MACE-MPA-0 (machine-learned potential) predicts that cubic ordered Hf0.25Zr0.75N (space group #221) has a compression modulus of 258 GPa. EAM (force field) gives awaruite (Ni3Fe) a mean atomic volume of 11.1 A^3/atom. In the lab, Ni3Fe (Pm-3m) shows a volume of 11.14 Å³/atom (diffraction). PET-OMAD-S+D3(BJ) (machine-learned potential) gives alpha-quartz SiO2 (space group P3221) a total energy with respect to the P213 structure of -20.58 meV/atom. PBE+U gives tetragonal Ba4SrMn5O15 (space group #123) a net spin moment of 0.67 Bohr magnetons per atom. DFT-PBE gives monoclinic HfPtTe4 (space group #10) an average DOS within approximately ±0.2 eV of the Fermi level of 0.361 states/eV per atom. PET-OMat-S (machine-learned potential) predicts that cubic AlN (aluminium nitride) (space group #225) has a G_VRH of 187.5 GPa, a Young's modulus E in the Hill approximation of 441.3 GPa, an elastic constant C11 of 378.7 GPa, an elastic constant C12 of 151.8 GPa and an elastic constant C44 of 262.6 GPa. Experimentally, AlN (P63mc) has a shear modulus of 130 GPa. Experimentally, AlN (hexagonal, P63mc) has a Young's modulus of 345 GPa. DFT-PBE predicts that tetragonal MgRuSn4 (space group #140) (biaxially strained by +1.2% in the (001) plane) has an E_strain of 2.950 meV/atom and a direction-averaged in-plane stress σip (positive for tension) of 1.818 GPa. PET-OMAD-S (machine-learned potential) gives rhombohedral La2WS6 (space group #148) an elastic constant C44 of 11.02 GPa. DFT-PBEsol gives tetragonal SrTiO3 (strontium titanium trioxide) (space group #99) a calculated direct band gap of 2.225 eV. When SrTiO3 (cubic perovskite, Pm-3m) is measured, the smallest direct gap is 3.75 eV (Γ-Γ). DFT-PBEsol predicts that rhombohedral Hf2ZrGe2O10 (space group #160) has a ΔEf of -2.57 eV per atom. WC gives cubic Ba2CdOsO6 (space group #225) (external pressure of 3 GPa) a net spin moment of 0.20 Bohr magnetons per atom. PBE+D3 gives Al2AsSb (space group P-4m2) (remark: without LO-TO splitting) a maximum zone-center phonon frequency (no LO-TO splitting) of 354 cm⁻¹. DFT-PBE predicts that tetragonal HfZrCN (space group #123) has a frequency of the lowest Γ-point optical mode (negative values denote imaginary frequencies) of 187.7 cm⁻¹. DFT (r2SCAN) gives a 2D sheet of MoZrTaTe6 a net spin moment of 0.17 Bohr magnetons per atom. DFT-PBEsol predicts that orthorhombic ordered AlAs0.5P0.5 (space group #44) (remark: doubtful) has an average vF of 9.110 10⁵ m/s. r2SCAN+D3(BJ) gives tetragonal ordered Ga0.5Al0.5P (space group #115) (remark: doubtful) an electron effective mass of 0.44 m_e.